1. orthorhombic antiperovskite Ca3SiO in Pnma, pressurized to 1.5 GPa: GGA-PBEsol volume 19.9 Å^3/atom [observed: Ca3SiO (Pnma) at ambient pressure: volume = 20.98 Å³/atom (diffraction)]
2. Hg5S3SeTe in R3m, with the lattice vectors of Pb5S3SeTe: GGA-PBEsol (remark: doubtful) density of electronic states g(E) within roughly 0.2 eV on either side of the Fermi level 0.136 states/eV per atom
3. TaAu in Cmme: GGA-PBEsol lowest ω_opt(Γ) (< 0 if imaginary) 46.28 1/cm
4. CaAgS2 in P4/mmm: r²SCAN volume 20.8 Å^3/atom